First-principles data

compound & space group & system & method & remark & K$_0$ [GPa] & experiment \\
\hline
orthorhombic indium monosulfide & - & - & MACE-MPA-0 (machine-learned potential) & - & 30 & - \\
Sr$_6$N$_2$BiP & Fm$\bar{3}$m & - & PBE & - & 46 & - \\
rutile (titania) & - & - & PBEsol & - & 228 & bulk modulus 206 GPa (rutile) \\
rock-salt indium(III) nitride & - & - & MACE-MPA-0 (machine-learned potential) & - & 171 & bulk modulus 163 GPa (rock-salt, high-pressure phase, zero-pressure value, energy-dispersive XRD) \\
ordered Cd$_{0.5}$Hg$_{0.5}$S & P$\bar{4}$m2 & - & PET-MAD-S 1.6 (machine-learned potential) & - & 57 & - \\
Ga2InSbAs2 & P3m1 & - & PET-OMAD-S (machine-learned potential) & - & 51 & - \\
AgMo$_3$ & P4/mmm & - & EAM (force field) & doubtful: it relaxed to a cell whose proportions differ from the given one's by over 8% & 210 & - \\
Ga$_5$BN$_6$ & R3 & - & MACE-MPA-0+D3(BJ) (machine-learned potential) & - & 176 & - \\
ordered Sn$_{0.25}$Ge$_{0.125}$Si$_{0.625}$ & R3m & - & GFN1-xTB (tight binding) & - & 70 & - \\
Li4Tl3GaSe8 & R3m & - & PET-OMAD-S (machine-learned potential) & - & 30 & - \\
La$_2$GeCl$_2$ & R$\bar{3}$m & - & rev-vdW-DF2 & - & 27 & - \\
TaC (tantalum monocarbide) & F$\bar{4}$3m & at 3 GPa & SevenNet-0 (machine-learned potential) & - & 231 & TaC (Fm-3m) at ambient pressure: bulk modulus 330 GPa \\
rock-salt zirconium mononitride & Fm$\bar{3}$m & - & PBE & - & 250 & bulk modulus 216 GPa (single crystal, from measured single-crystal elastic constants) \\
Ba2LaSbO6 & C2/m & - & PBE & - & 115 & - \\
NaAg$_2$ & Fd$\bar{3}$m & at 2.5 GPa & PBEsol & - & 71 & - \\
In2GaAl2As5 & Imm2 & - & PET-OMat-S (machine-learned potential) & - & 57 & - \\
ordered Cd$_{0.25}$Mg$_{0.75}$S$_{0.5}$Se$_{0.5}$ & P3m1 & - & PET-OMAD-S (machine-learned potential) & - & 52 & - \\
PtIn$_2$ & I4/mcm & - & r2SCAN & - & 105 & - \\
VWGeSi$_3$ & Amm2 & - & PET-OMAD-S (machine-learned potential) & - & 188 & - \\
h-ScN & P63/mmc & - & PBEsol & - & 172 & ScN (Fm-3m): bulk modulus 221 GPa (powder, synchrotron XRD in a diamond anvil cell to 53.9 GPa) \\
In3GaSb4 & P-43m & - & revPBE+D3 & - & 45 & - \\
PdNiGeSi & Pm & - & MACE-MPA-0 (machine-learned potential) & - & 136 & - \\
Tl$_3$I$_2$Br & P$\bar{6}$m2 & - & PBE & - & 14 & - \\
Ta$_5$VN$_6$ & P$\bar{6}$ & - & PET-MAD-S 1.6 (machine-learned potential) & - & 271 & - \\